{"formula": "MoFeGa", "sg": "I4mm", "case": "+3.6% uniaxial strain along [001]", "xc": "SevenNet-0 (machine-learned potential)", "remark": "doubtful: it relaxed to a cell whose proportions differ from the given one's by over 8%", "mean atomic volume [Å³ per atom]": 13.7}
{"formula": "TaNbRu5Co", "sg": "Immm", "case": "-3% uniaxial strain along [100]", "xc": "PBE", "a [Å]": 5.296, "cell parameter along the b axis [Å]": 5.456, "c-axis length [Å]": 7.864, "ρ [g/cm³]": 12.25, "average nearest-neighbor distance [Å]": 2.648, "minimum first-shell coordination distance d_min of Ta [Å]": 2.648}
{"formula": "Mg2PI", "sg": "R3m", "xc": "PBE+D3", "elastic stiffness c33 [GPa]": 34.31, "elastic stiffness c44 [GPa]": 4.58}
{"formula": "Li4Br3Cl", "sg": "Pm-3m", "case": "+1.12% shear strain between [001] and [110]", "xc": "HSE06@PBE", "calculated band gap [eV]": 6.29}
{"formula": "CsCuBr3", "sg": "C2221", "case": "-1.5% biaxial strain in the (010) plane", "xc": "r2SCAN", "d_max from Cu to its first coordination shell [Å]": 2.523, "lattice strain perpendicular to the (010) planes [%]": 0.767}
{"formula": "ZnAu2SiS4", "case": "nanosheet", "xc": "r2SCAN", "E_vac − E_CBM [eV]": 3.43}
{"formula": "PdRu5GeSi5", "sg": "P4mm", "xc": "PBEsol", "ρ [g/cm³]": 8.539, "average nearest-neighbor distance [Å]": 2.419, "a [Å]": 3.132, "c-axis length [Å]": 16.35, "mean Ru-site bond distance (CN = 10) [Å]": 2.705}
{"formula": "cubic BaZrO3", "sg": "Pm-3m", "experimental value": "highest zone-centre phonon 520 cm⁻¹ (cubic perovskite, ceramic, IR spectroscopy)", "xc": "PBEsol", "remark": "without LO-TO splitting", "highest phonon wavenumber at q = 0 (without LO–TO splitting) [cm-1]": 500}
{"formula": "Hg2SeTe", "sg": "P3m1", "xc": "RPBE", "formation energy [eV atom⁻¹]": -0.04}
{"formula": "rock-salt LaN", "sg": "Fm-3m", "experimental value": "a = 5.305 Å (powder), density 6.9 g/cm³ (cubic, theoretical)", "xc": "r2SCAN", "a [Å]": 5.299, "ρ [g/cm³]": 6.824, "average nearest-neighbor distance [Å]": 2.650, "minimum first-shell coordination distance d_min of N [Å]": 2.650, "d_max from N to its first coordination shell [Å]": 2.650}
{"formula": "EuPd2Sn2", "sg": "P4/nmm", "case": "+0.75% biaxial strain in the (100) plane", "xc": "PBEsol", "net magnetic moment μ [μB per atom]": 1.38}
{"formula": "BaSrZr2O6", "sg": "Fm-3m", "xc": "PBEsol", "Poisson's ratio νH in the Hill approximation": 0.254, "polycrystalline longitudinal elastic wave velocity vl [km s⁻¹]": 7.086, "polycrystalline transverse sound velocity [km s⁻¹]": 4.069, "Debye temperature (elastic) [K]": 553.6}
{"formula": "BiNbBr8", "sg": "C2/m", "xc": "PBE+D3(BJ)", "formation energy [eV atom⁻¹]": -0.97}
{"formula": "YBr", "sg": "P-3m1", "case": "on the lattice of YI", "xc": "r2SCAN+D3(BJ)", "remark": "without LO-TO splitting", "highest phonon wavenumber at q = 0 (without LO–TO splitting) [cm-1]": 209}
{"formula": "ZrNb5", "sg": "P2/m", "xc": "PET-OMat-S (machine-learned potential)", "formation energy [eV atom⁻¹]": 0.04}
{"formula": "ZrPbS4", "sg": "P3m1", "xc": "rSCAN", "remark": "doubtful: it includes the strain energy of another functional's geometry", "formation energy [eV atom⁻¹]": -0.92}
{"formula": "ordered InSe0.5S0.5", "sg": "P-6m2", "case": "+2% biaxial strain in the (0001) plane", "xc": "r2SCAN+rVV10", "orientationally averaged effective hole mass (harmonic average) [m_e]": 0.201, "energy difference ΔE with respect to the unstrained lattice [meV/atom]": 6.171, "average in-plane stress (tensile positive) [GPa]": 1.740}
{"formula": "Si3GeSSe7", "case": "nanosheet", "xc": "PW91", "density of states within about 0.2 eV of the Fermi energy [states/eV per atom]": 0.133}
{"formula": "HfZr2SiO8", "sg": "I-4", "case": "at 15 GPa", "xc": "PBE", "orientationally averaged effective hole mass (harmonic average) [m_e]": 1.993}
{"formula": "Cr2WMoN4", "sg": "Pmm2", "case": "+1.5% biaxial strain in the (001) plane", "xc": "PBEsol", "net magnetic moment μ [μB per atom]": 0.26}
{"formula": "KBe2BO3F2", "sg": "R32", "case": "-0.8% uniaxial strain along [11-20]", "xc": "PET-OMat-S (machine-learned potential)", "energy difference ΔE with respect to the unstrained lattice [meV/atom]": 0.506, "σ (uniaxial, tension positive) [GPa]": -1.581}
{"formula": "ZrTa2Si6", "sg": "C222", "xc": "PBE", "calculated band gap [eV]": 0.00}
{"formula": "Ca2MgH4Sb2O10", "sg": "P-1", "case": "on the lattice of Ca2MgH4P2O10", "xc": "PBEsol", "average nearest-neighbor distance [Å]": 1.590, "mean Sb-site bond distance (CN = 4) [Å]": 1.871}
{"formula": "NaGeI3", "sg": "Pm-3m", "xc": "PBEsol", "remark": "doubtful: the gap is so narrow that the bands may be crossed or inverted", "calculated smallest direct gap [eV]": 0.106}